Simulation summary

Task: estimate the HSE06 result for rhombohedral CsAlC2O6 [R-3, #148].
Answer: calculated band gap 6.49 eV

Task: estimate the WC result for beta-beryllia.
Answer: calculated band gap 6.91 eV
When BeO (wurtzite, P63mc) is measured, the band gap is 10.6 eV.

Task: estimate the HISS+SOC result for GaAlB2As4 [Amm2].
Answer: calculated band gap 1.50 eV

Q: What does PBEsol+DMFT give for SrNiGaGe2 [I4mm]?
A: The calculated band gap is 0.00 eV.